Calculated properties

MnPd2Sb (P4/mmm), P4/mmm order with 67% unlike pairs; PET-OMat-S (machine-learned potential); volume 16.8 Å³ per atom [experimental value: MnPd2Sb (Fm-3m): volume 16.57 Å³/atom (diffraction)]
MnRuGa<sub>2</sub> (P4/mmm); PET-OMat-S (machine-learned potential); volume 14.0 Å³ per atom
Mg<sub>6</sub>O<sub>5</sub>S (P2/m), -1.5% [010] uniaxial strain; DFT-PBEsol; volume 10.6 Å³ per atom
TaSiC<sub>2</sub> (P3m1), P3m1-ordered, unlike-pair fraction 25%; DFT-PBEsol; volume 12.1 Å³ per atom
RuNiSi2 (P21), +1% uniaxial strain along [010]; DFT-PBEsol; volume 12.0 Å³ per atom
manganese (Mn) (Fm-3m), under an applied pressure of 6 GPa; PET-OMat-S (machine-learned potential); volume 10.6 Å³ per atom [experimental value: Mn (I-43m) at ambient pressure: volume 12.21 Å³/atom (298 K, diffraction)]
Ni<sub>8</sub>As<sub>6</sub>BiSb (Fmm2); DFT-PBE; volume 15.6 Å³ per atom
zinc metastannate (ZnSnO<sub>3</sub>) (C2/m); DFT-PBEsol; volume 13.4 Å³ per atom